Simulation summary

crystal; space group; system; expt.; method; remark; result
Na2Li2TiO4; C2/m; -; -; GGA-PBEsol; -; volume 10.9 Å³/atom
ZrV2C; P63/mmc; -; -; HSE12s+SOC; -; theoretical band gap 0.00 eV
Ni2In-type MnCoGe; -; -; -; WC; -; theoretical band gap 0.00 eV
InNbO4; P2/c; at 4 GPa; InNbO4 (P2/c) at ambient pressure: volume 11.96 Å³/atom (diffraction); r²SCAN+D3(BJ); -; volume 11.7 Å³/atom
CaNiPN; P4/nmm; -; -; OFR2; -; density of states within about 0.2 eV of the Fermi level 0.393 states/eV per atom
MnCo4Ga3; R-3m; -; -; PET-OMat-S (machine-learned potential); -; lowest optical phonon at the zone centre (negative if imaginary) 126.0 cm⁻¹
LaCePt2In6; Amm2; -; -; GGA-PBEsol; -; net magnetic moment 0.07 μB/atom
RbNaMgCl4; I4mm; -; -; optB88-vdW; -; hole mass (harmonic mean over directions) 2.205 m_e
Zr3S2Se4; R3; at 0.5 GPa; -; GFN1-xTB (tight binding); "doubtful: it relaxed to a cell whose proportions differ from the given one's by over 8%; without LO-TO splitting"; highest zone-center phonon frequency 262 cm-1
K2GaBiO4; P2/m; -; -; vdW-DF3-opt2; -; "transverse speed of sound in a polycrystal 2.611 km/s; elastic Debye temperature 352.9 K"
Na3AuS2; R-3c; -; -; GGA-PBEsol; -; static dielectric constant 8.0
InAlSe2; C2/c; -; -; r2SCAN meta-GGA; -; formation energy -0.81 eV/atom
ZrTe; P4/nmm; +2.4% biaxial strain in the (001) plane; unstrained ZrTe (P-6m2): volume 23.68 Å³/atom (diffraction); PET-OMAD-S+D3(BJ) (machine-learned potential); -; volume 23.4 Å³/atom
Sr2AuAs; Fm-3m; on the lattice of Ba2AuAs; -; RS-DDH; -; theoretical smallest direct gap 0.783 eV
scheelite SrWO4; -; -; -; GGA-PBEsol; -; "elastic constant C33 104.6 GPa; elastic constant C44 31.16 GPa; Poisson's ratio (Hill average) 0.306; longitudinal speed of sound in a polycrystal 4.219 km/s; transverse speed of sound in a polycrystal 2.230 km/s; elastic Debye temperature 304.5 K"
Ag2ZnHfTe4; I-42m; -; -; SCAN0; -; theoretical band gap 2.13 eV
MgHfIrAl; F-43m; -; -; HSE06 hybrid DFT; -; mean electron effective mass 1.14 m_e
Cs4Au2BiSb; Amm2; -; -; GGA-PBEsol; without LO-TO splitting; highest zone-center phonon frequency 168 cm-1
CaAgBi; F-43m; -; -; PET-OMat-S (machine-learned potential); without LO-TO splitting; highest zone-center phonon frequency 156 cm-1
NiTa7; P4/mmm; on the lattice of TiTa7; -; HSE06 hybrid DFT; -; theoretical band gap 0.00 eV
Ba2SrSiO5; I4/mcm; -; -; GGA-PBEsol; -; mean electron effective mass 1.11 m_e
Cs2NaAlF6; Fm-3m; -; -; GGA-PBEsol; -; mean electron effective mass 0.45 m_e
TiRuCoP2; I-4m2; -; -; GGA-PBEsol; -; theoretical band gap 0.00 eV
BaHfP2; R-3m; -; -; SCAN; -; density of states within about 0.2 eV of the Fermi level 0.130 states/eV per atom
Na2LaBiTe4; P2/m; -; -; r2SCAN meta-GGA; without LO-TO splitting; highest zone-center phonon frequency 153 cm-1
SrSnSO6; P312; -; -; r²SCAN+rVV10; -; mean electron effective mass 0.43 m_e
SnGe; Cm; -; -; PET-MAD-S 1.6 (machine-learned potential); -; formation energy 0.23 eV/atom
IrNiCu2; Pmm2; -; -; DFT-LDA; -; formation energy 0.10 eV/atom
Cd2Zn2SSe3; R3m; -; -; GGA-PBEsol; -; theoretical band gap 0.55 eV
TaTi3C2; P-3m1; -; -; r2SCAN meta-GGA; -; formation energy -0.74 eV/atom
Ti2MoAl; Fm-3m; -; -; PET-OMAD-S (machine-learned potential); -; "longitudinal speed of sound in a polycrystal 5.986 km/s; transverse speed of sound in a polycrystal 2.821 km/s; elastic Debye temperature 379.8 K"
W4V2CN5; P3m1; on the lattice of Nb4V2CN5; -; r2SCAN meta-GGA; -; "resistivity from phonons at 300 K (in the basal plane) 25.50 μΩ cm; resistivity from phonons at 300 K (along c) 221.1 μΩ cm; electron-phonon coupling constant λ 0.646; electrons' mean free path at 300 K 3.737 nm"